YZr4Zn5 (P4/mmm) / r²SCAN / volume per atom 19.1 A^3/atom
Ca2Au5Si2 (P4/mmm) / r²SCAN / volume per atom 19.4 A^3/atom
Li4PTe (P-1) / r²SCAN / volume per atom 19.9 A^3/atom
CmFe2AsN (Cmcm) / r²SCAN / volume per atom 14.5 A^3/atom
DyErAg2O4 (P-3m1) / r²SCAN / volume per atom 16.2 A^3/atom
HgMnPoO6 (P312) / r²SCAN / volume per atom 12.9 A^3/atom
Ag2TeSe2S (Cc) / r2SCAN+rVV10 / volume per atom 23.0 A^3/atom
RbInHfCl6 (P-31c) / r2SCAN+rVV10 / volume per atom 31.3 A^3/atom
alpha-CoSn3 / r²SCAN / volume per atom 21.1 A^3/atom
Y3Pd4In4 (Immm) / r²SCAN / volume per atom 21.7 A^3/atom
HfFe2B2 (I4/mmm) / r²SCAN / volume per atom 10.5 A^3/atom
SrPt5Ge2 (Immm) / r²SCAN / volume per atom 17.7 A^3/atom
Zn2P2S6 (P-1) / r2SCAN+rVV10 / volume per atom 21.0 A^3/atom
TbSb (Fm-3m) / r2SCAN+rVV10 / volume per atom 29.6 A^3/atom; vs expt.: volume = 29.52 Å³/atom (diffraction)
K3PuO4(OH)2·2H2O (P21/c) / r²SCAN / volume per atom 12.1 A^3/atom
Ca2Co2Ge2N (C2/m) / r²SCAN / volume per atom 16.3 A^3/atom
YbPtGe (Pnma) / r²SCAN / volume per atom 19.1 A^3/atom
AgAsOS (P21) / r²SCAN / volume per atom 20.7 A^3/atom
Tl3NpBr2F6 (P-3m1) / r²SCAN / volume per atom 23.5 A^3/atom
Sr(BF4)2 (P-3m1) / r2SCAN+rVV10 / volume per atom 12.5 A^3/atom; vs expt.: Sr(BF4)2 (Pbca): volume = 14.03 Å³/atom (296 K, diffraction)
Ag3PuBr2F6 (C2/m) / r2SCAN+U / volume per atom 20.0 A^3/atom
NaCu(SO4)2 (C2/m) / r²SCAN / volume per atom 11.8 A^3/atom
Ag4MgPd3O8 (C2/m) / r²SCAN / volume per atom 13.0 A^3/atom
Ca2PdIn8 (P4/mmm) / r²SCAN / volume per atom 24.4 A^3/atom